First-principles data

compound	space group	system	experimental value	method	result
tetragonal DyNi9In2	#127	-	a = 8.2, c = 4.815 Å (YNi9In2 type)	DFT-PBE	cell parameter a 8.218 Å; c-axis length 4.831 Å
triclinic MgH2MoO5	#2	+2% axial strain in the [001] direction	MgH2MoO5 (P-1): a = 5.662, b = 5.861, c = 6.869 Å (diffraction, on the paper's own axes)	DFT-PBE	cell parameter a 5.731 Å; b-axis lattice constant 5.838 Å; c-axis length 7.138 Å; density 3.013 g/cc; avg. NN distance rNN 1.544 Å; shortest Mg–neighbor distance in the first coordination shell 2.078 Å